Ga3Al2P3Sb2 in Imm2 (biaxially strained by -3% in the (001) plane) was studied in r2SCAN meta-GGA, where its volume equals 22.7 Å³ per atom.

SrCuBi in P-6m2 was studied in r2SCAN meta-GGA (remark: without LO-TO splitting), where its highest zone-center phonon equals 168 cm⁻¹.

Within SevenNet-0+D3(BJ) (machine-learned potential), LaNbSe4 in P2/c is found to have a volume of 25.8 Å³ per atom.

HfNb2Au in P4/mmm was studied in DFT-LDA (remark: doubtful), where its mean Fermi velocity equals 3.095 10⁵ m/s.

K2Na2HgAs2 in R-3m was studied in HSE06 hybrid DFT, where its volume equals 34.0 Å³ per atom.

Within vdW-DF2, Pt4AuCu in P4/mmm is found to have a density of states within about 0.2 eV of the Fermi level of 1.205 states/eV per atom.

Within r2SCAN meta-GGA, Mg2AgSb in Fm-3m is found to have a lowest optical phonon at the zone centre (negative if imaginary) of 65.47 cm⁻¹.

Pt3Zn5 in Cmmm was studied in DFT-LDA, where its theoretical band gap equals 0.00 eV.

In2GaAsPSb in Cm (+2.25% shear strain between [100] and [010]) was studied in SOGGA (remark: without LO-TO splitting), where its highest zone-center phonon equals 341 cm⁻¹.

3R-CuAlO2 (biaxially strained by +2% in the (10-10) plane) was studied in DFT-LDA, where its volume equals 9.9 Å³ per atom. Experimentally, unstrained CuAlO2 (R-3m) has a volume of 10.04 Å³/atom (diffraction).

KBa2BiO5 in Immm (-3% biaxial strain in the (010) plane) was studied in r2SCAN meta-GGA, where its lowest optical phonon at the zone centre (negative if imaginary) equals -37.31 cm⁻¹, its mean electronic relative permittivity equals 3.885 and its long-wavelength refractive index (mean over directions) equals 1.971.

Li7TaO6 in R3 (+2.4% uniaxial strain along [0001], other dimensions held) was studied in DFT (PBEsol), where its lowest optical phonon at the zone centre (negative if imaginary) equals 178.5 cm⁻¹, its mean electronic relative permittivity equals 3.477, its long-wavelength refractive index (mean over directions) equals 1.865 and its birefringence (extraordinary less ordinary index) equals 0.061.

Within HSE06 hybrid DFT, TiSi in P4/mmm (in the unit cell of TiAl) is found to have a mean Fermi velocity of 5.641 10⁵ m/s.

Within r2SCAN meta-GGA, Y3ScO6 in R-3 (uniaxial strain ε = -2% along [11-20]) (remark: without LO-TO splitting) is found to have a highest zone-center phonon of 647 cm⁻¹.

Ga4AlP2As3 in R3m (biaxially strained by -1.5% in the (0001) plane) was studied in DFT (PBEsol), where its energy relative to the unstrained cell equals 5.453 meV/atom and its mean in-plane stress, positive in tension equals -2.751 GPa.

Within DFT (PBEsol), Mn2PtGe in P4/mmm (uniaxial strain ε = -3.6% along [100]) is found to have a density of states within about 0.2 eV of the Fermi level of 0.741 states/eV per atom, a mean Fermi velocity of 2.726 10⁵ m/s, a spin polarisation near the Fermi level of -9.53 %, a largest spin moment on one atom of 2.609 μB, an energy relative to the unstrained cell of 7.633 meV/atom and a uniaxial stress, positive in tension of -5.118 GPa.

KSeS7 in Cm was studied in HSE12, where its theoretical band gap equals 0.00 eV.

Within MACE-MPA-0 (machine-learned potential), Al4P3As in P-4m2 (+1% biaxial strain in the (001) plane) is found to have an energy relative to the unstrained cell of 1.498 meV/atom and a mean in-plane stress, positive in tension of 1.121 GPa.

Within DFT (PBEsol), AlInTe2 in P4/mmm is found to have a density of states within about 0.4 eV of the Fermi level of 0.389 states/eV per atom, a highest zone-centre vibration of the computed cell of 144.2 cm⁻¹ and an energy of mixing from InTe and AlTe in the Fm-3m structure of 37.27 meV/atom.

Cs2Ag2Si3C in Pmm2 was studied in r²SCAN+D3(BJ), where its volume equals 42.8 Å³ per atom.

Ti3Al in I4/mmm was studied in TM (remark: doubtful: it includes the strain energy of another functional's geometry), where its energy relative to the P63/mmc structure equals 31.12 meV/atom.

Co2RhAl3 in P4/mmm was studied in AM05, where its formation energy equals -0.77 eV per atom.

SrAl2Se4 in P4/nbm was studied in DFT (PBEsol), where its formation energy equals -1.25 eV per atom.

Within DFT-LDA, AlSn3Cu2 in Fmm2 is found to have a volume of 18.4 Å³ per atom.

Sc3TiCu4 in P4/mmm was studied in DFT (PBEsol), where its transverse speed of sound in a polycrystal equals 2.761 km/s and its elastic Debye temperature equals 366.4 K.

RbYS2 in P6_3/mmc was studied in WC (remark: without LO-TO splitting), where its highest zone-center phonon equals 309 cm⁻¹.

K2MgTiTe4 in I-42m was studied in DFT (PBEsol), where its hole mass (harmonic mean over directions) equals 0.764 m_e, its shear modulus (Hill average) equals 10.60 GPa, its Young's modulus (Hill average) equals 27.08 GPa, its elastic constant C11 equals 31.98 GPa and its elastic constant C12 equals 12.06 GPa.

AgLiZnTe2 in P3m1 (in the unit cell of NaLiZnTe2) was studied in r2SCAN meta-GGA (remark: doubtful), where its static dielectric constant equals 13.5.

Within r²SCAN+SOC, Zr3Ga5 in Pmmm is found to have a density of states within about 0.2 eV of the Fermi level of 0.455 states/eV per atom.

BiSb3O6 in Pc was studied in HSE06 hybrid DFT, where its theoretical band gap equals 3.18 eV.

InLaCuGa2 in I-4m2 was studied in SOGGA11, where its density of states within about 0.2 eV of the Fermi level equals 0.285 states/eV per atom.

BaPd2Sn in C2/m was studied in r2SCAN meta-GGA, where its density of states within about 0.4 eV of the Fermi level equals 0.567 states/eV per atom.